{"compound": "TaNbMo3", "space_group": "I4mm", "method": "SevenNet-0 (machine-learned potential)", "energy of formation [eV per atom]": -0.22}
{"compound": "BaCu2Mg2", "space_group": "I4/mmm, No. 139", "method": "r2SCAN+SOC", "density of states within about 0.2 eV of the Fermi level [states/eV per atom]": 0.523}
{"compound": "MgNbOsGa", "space_group": "F-43m", "method": "DFT-PBEsol", "volume [Å³ per atom]": 15.2}
{"compound": "ordered Mg0.25Cd0.75Se", "space_group": "Cm, No. 8", "method": "DFT-r2SCAN", "density [g/cm³]": 4.981, "mean distance to the nearest neighbour [Å]": 2.617, "lattice constant a [Å]": 15.90, "lattice constant b [Å]": 4.314, "lattice constant c [Å]": 7.457, "β of the conventional cell [°]": 118.0}
{"compound": "S2Zr", "space_group": "P6_3mc, No. 186", "system": "ε_biax = -1.5% in the (0001) plane", "method": "rev-vdW-DF2", "energy relative to the unstrained cell [meV/atom]": 5.140, "mean in-plane stress, positive in tension [GPa]": -2.451}
{"compound": "AgTe2Y", "space_group": "P-3m1, No. 164", "method": "DFT-r2SCAN", "lowest optical phonon at the zone centre (negative if imaginary) [cm⁻¹]": 45.12, "mean electronic relative permittivity": 10.95, "long-wavelength refractive index (mean over directions)": 3.309}
{"compound": "Zn3CdSb8", "space_group": "P1", "method": "PBEsol+D3(BJ)", "computed band gap [eV]": 0.51}
{"compound": "AlB2-type B2W", "space_group": "P6/mmm, No. 191", "experiment": "volume 8.03 Å³/atom (diffraction)", "method": "OFR2", "volume [Å³ per atom]": 8.8}
{"compound": "C3Ca3Se", "space_group": "P-6m2, No. 187", "system": "-0.75% [0001] uniaxial strain", "method": "DFT-r2SCAN", "remark": "without LO-TO splitting", "top optical phonon [cm⁻¹]": 1738}
{"compound": "MgO2", "space_group": "Immm, No. 71", "experiment": "MgO2 (Pa-3): optical gap 4.41 eV (nanostructure, UV-Vis absorption)", "method": "DD-RSH-CAM", "computed band gap [eV]": 6.83}
{"compound": "CoGe", "space_group": "Pnma, No. 62", "experiment": "CoGe (Ni3Sn4 type, C2/m): density 8.24 g/cm³ (pycnometric)", "method": "DFT-r2SCAN", "density [g/cm³]": 8.516, "mean distance to the nearest neighbour [Å]": 2.324, "lattice constant a [Å]": 5.354, "lattice constant b [Å]": 3.145, "lattice constant c [Å]": 6.094, "mean distance from the Ge site to its 10 nearest neighbours [Å]": 2.607}
{"compound": "Al4CaRhSi2", "space_group": "P4/mmm, No. 123", "system": "in the unit cell of SrRhAl4Si2", "method": "HSE12s", "density of states within about 0.2 eV of the Fermi level [states/eV per atom]": 0.178}